1. orthorhombic indium phosphate (#62): DFT-PBEsol volume per atom 12.5 Å³/atom; vs experimental value: InPO4 (Cmcm): volume = 11.75 Å³/atom (diffraction)
2. MgSnO3 (R3m): rev-vdW-DF2 volume per atom 14.0 Å³/atom
3. trigonal NiZnSn₂ (#164): optB86b-vdW volume per atom 19.2 Å³/atom
4. hexagonal MgAg₂ (#194): DFT-PBE volume per atom 19.8 Å³/atom
5. trigonal CaZnO₂ (#156): revPBE+D3 volume per atom 14.9 Å³/atom
6. tetragonal MnCoNi₆ (#123), under uniaxial strain of -1.5% in the [001] direction: PET-OMat-S (machine-learned potential) volume per atom 11.0 Å³/atom
7. cubic V₆PtSi (#200), ε_biax = -1.5% in the (001) plane: DFT-PBE volume per atom 13.2 Å³/atom
8. C15 NaPt2 (Fd-3m): PET-OMAD-S (machine-learned potential) volume per atom 17.4 Å³/atom; vs experimental value: volume = 17.45 Å³/atom (diffraction)
9. orthorhombic WTi₂VO₈ (#21), under uniaxial strain of +1.2% in the [010] direction: SevenNet-0 (machine-learned potential) (remark: doubtful: it relaxed to a cell whose proportions differ from the given one's by over 8%) volume per atom 12.3 Å³/atom
10. monoclinic NbTi₅O₁₂ (#12), ε_biax = -2.4% in the (001) plane: PET-MAD-S 1.6 (machine-learned potential) volume per atom 10.3 Å³/atom
11. tetragonal Sr₂TiNbO₆ (#123), ε_biax = +2.4% in the (110) plane: WC volume per atom 13.0 Å³/atom
12. trigonal Si₃C₂Ge (#156), under 8 GPa: GFN1-xTB (tight binding) (remark: doubtful: it relaxed to a cell whose proportions differ from the given one's by over 8%) volume per atom 14.1 Å³/atom
13. orthorhombic Sr₂SbNbO₆ (#38): MACE-MPA-0 (machine-learned potential) volume per atom 15.6 Å³/atom
14. Ti4Hf4CN7 (Amm2), at 5 GPa: DFT-PBEsol volume per atom 10.3 Å³/atom
15. SnZnO2 (P4mm): DFT (LDA) volume per atom 16.1 Å³/atom
16. rhombohedral InAl (#166), under 4 GPa: SevenNet-l3i5 (machine-learned potential) volume per atom 20.5 Å³/atom
17. monoclinic Ag₃Cu₃Sn₂ (#6): PET-MAD-S 1.6 (machine-learned potential) volume per atom 16.5 Å³/atom
18. tetragonal Sr₂HfTiO₆ (#87), ε_biax = +1.5% in the (001) plane: DFT-PBE volume per atom 13.3 Å³/atom
19. tetragonal KLaSn₂O₆ (#121): DFT-r2SCAN volume per atom 13.3 Å³/atom
20. zinc-blende gallium nitride: GFN1-xTB (tight binding) volume per atom 12.9 Å³/atom; vs experimental value: GaN (P63mc): volume = 11.52 Å³/atom (diffraction)
21. orthorhombic Sn₃GeSi₂N₈ (#44), ε_biax = -2.4% in the (010) plane: DFT-PBEsol volume per atom 10.6 Å³/atom
22. orthorhombic FeCoPtNi (#47), ε_biax = +1.6% in the (001) plane: SevenNet-l3i5 (machine-learned potential) volume per atom 12.5 Å³/atom
23. tetragonal Ba₂ZrSnO₆ (#123): DFT-r2SCAN volume per atom 14.5 Å³/atom
24. monoclinic NbReSi₄ (#12), ε_biax = +1.6% in the (001) plane: DFT-PBE volume per atom 14.2 Å³/atom